Computed values

cubic palladium diselenide, (001) facet, 12.5 Å film | PBE | work function 4.93 eV [expt.: PdSe2 (puckered pentagonal layered, Pbca): work function 4.88 eV (film, 20 layers, Kelvin probe force microscopy)]
L12 AlFe3, (111) facet, 8.3 Å film | PBE | DOS near EF (about ±0.2 eV) 0.974 states/eV per atom | spin polarization P close to the Fermi level -21.64 % | highest spin magnetic moment among all atomic sites 2.331 μB
SnGeSb2Te5 [Cm], neutral missing Sb atom (site 1 of 2), 36-atom cell, from the pure elements | r2SCAN | defect formation enthalpy ΔHf 0.89 eV
FeCoNi6 [P4/mmm], neutral missing Ni atom (next to 2 Co, 2 Fe and 8 Ni), 32-atom cell | PBEsol | mean radial displacement of the defect's first coordination shell (positive outward) -0.029 angstrom | largest host-atom relaxation distance 0.072 angstrom
GST124 (GeSb2Te4) [R-3m], (10-11) facet, 7.3 Å film | PBEsol | DOS near EF (about ±0.2 eV) 0.486 states/eV per atom
TiNbGe4 [Amm2], (010) surface, 7.4 Å film | PBE | surface energy γ 1.28 J m-2
MgScGaO4 [R3m], (11-20) facet, 8.2 Å film | r2SCAN (remark: doubtful: the cells may differ in a second way, such as a distortion that only some of them made, so their differences needn't come from the stated change) | surface energy γ 1.37 J m-2
Ga5PAs2Sb2 [R3m], (11-20) facet, 6.2 Å film | HSE03 | theoretical energy gap 0.63 eV
TaMoS3Se [P3m1] | vdW-DF-C09 | DOS near EF (about ±0.4 eV) 0.353 states/eV per atom
HfTaS2Te2 [P2/m], sheet, 2 layers | r²SCAN+D3(BJ) | cleavage energy 0.42 J m-2
Mg2ZnO3 [Immm], neutral Li interstitial, 30-atom cell, from the pure elements | MACE-MPA-0+D3(BJ) (machine-learned potential) | defect formation enthalpy ΔHf 1.92 eV
NiCoB2 [P2_1/m] | PBEsol | average volume per atom 7.7 Å³/atom